Computed values

Compound & Symmetry & Case & experimental value & Theory & Remark & Result \\
\hline
V2Ni9Ga & #123 & Si incorporated on the Ga sublattice, substitution level 1/4 & - & PBEsol & - & N(E) within ~0.4 eV of E_F 1.032 states/eV per atom; spin polarization near E_F 9.90 %; highest spin moment of any atom 0.209 Bohr magnetons \\
Ti5TaCo6 & - & (010) film, about 12 Å thick ({110} on the underlying cubic axes), with Ni for the outermost Co & - & BLYP & - & magnetic moment 0.01 μ_B/atom \\
antimony oxysulfide & #129 & - & - & r2SCAN+D4 & - & optical transition energy (median) 1.722 eV \\
Ta2TiSiC4 & #156 & - & - & HSE06 & - & N(E) within ~0.2 eV of E_F 0.353 states/eV per atom \\
Hf3ZrCo2 & #26 & (110) surface plane, 7.6 Å thick film & - & PBEsol & - & mean nearest-neighbour distance 2.487 Å; film thickness (nucleus to nucleus) 6.345 Å; separation of the closest pair of atoms 2.400 Å \\
RhNi3Al4 & #123 & (110) surface plane, 6.1 Å thick film & - & r²SCAN & - & mean nearest-neighbour distance 2.451 Å; film thickness (nucleus to nucleus) 4.303 Å; separation of the closest pair of atoms 2.366 Å \\
BiSbO3 & #4 & - & - & PBEsol & - & hole eff. mass (directional harmonic avg.) 1.313 m_e \\
HfZrSn & P4/nmm & (100) surface, 10.2 Å film & - & r²SCAN & - & γ_surf 1.85 J m-2 \\
bismuth triselenide & #11 & (100) surface plane, 7.2 Å thick film & - & HSEsol & - & electron affinity (EA) 4.51 eV \\
La4SnSe3 & #139 & (100) surface plane, 9.2 Å thick film & - & HSE06 & doubtful: it includes the strain energy of another functional's geometry & γ_surf 0.51 J m-2 \\
Ba2CrNbO6 & #225 & - & - & r²SCAN & not the ground state & magnetic moment 0.30 μ_B/atom \\
AcMnOTe2 & #12 & neutral interstitial Ar atom, supercell size: 30 atoms & - & sX-LDA & not the ground state & M_tot per cell 27.54 Bohr magnetons; highest spin moment of any atom 4.653 Bohr magnetons \\
Sc3Pd2Al3Si & P-62m & (10-10) surface, 12.2 Å film & - & PBEsol & - & γ_surf 1.66 J m-2 \\
Y3Si & - & (010) film, around 14 angstroms thick, outermost yttrium swapped out for scandium & - & HSE06 & - & calculated band gap 0.00 eV \\
IrRhZnGa & #216 & - & - & r²SCAN & - & average volume per atom 13.5 Å3/atom \\
Tl4Cr2F2I3Cl3 & #5 & - & - & r²SCAN & - & effective mass of electrons 1.69 m_e \\
pentaniobium trisilicide & #69 & Bi incorporated on the Nb sublattice (4-fold site), substitution level 1/20 & - & mBEEF & doubtful: it includes the strain energy of another functional's geometry & ΔE_sub 5.57 eV \\
Ni5Ge & #67 & (110) surface plane, 8.1 Å thick film & - & r²SCAN & - & N(E) within ~0.2 eV of E_F 1.088 states/eV per atom; spin polarization near E_F -62.69 %; highest spin moment of any atom 0.763 Bohr magnetons \\
ScAg2InO4 & #164 & - & - & PBEsol & - & calculated band gap 0.78 eV \\
K2SCl6 & #12 & - & - & mBEEF & doubtful & effective mass of electrons 0.61 m_e \\
potassium manganese trichloride & #2 & neutral Cl monovacancy (site 1 of 3), supercell size: 30 atoms & - & PBEsol & - & M_tot per cell 0.952 Bohr magnetons; highest spin moment of any atom 4.138 Bohr magnetons \\
Fe3Ge & #221 & - & ordered moment 2.2 μB (for Fe, magnetization and Mossbauer spectroscopy) & PBEsol & - & N(E) within ~0.4 eV of E_F 0.927 states/eV per atom; spin polarization near E_F -52.25 %; highest spin moment of any atom 2.140 Bohr magnetons \\
AuCu2Zn & I-4m2 & - & - & MACE-MPA-0 (machine-learned potential) & - & bulk elastic modulus 126 GPa \\
W8Mo & #139 & neutral W monovacancy (next to 2 Mo and 6 W), in the tungsten-rich limit, using a cell of 27 atoms & - & PET-OMAD-S (machine-learned potential) & - & formation enthalpy 3.47 eV \\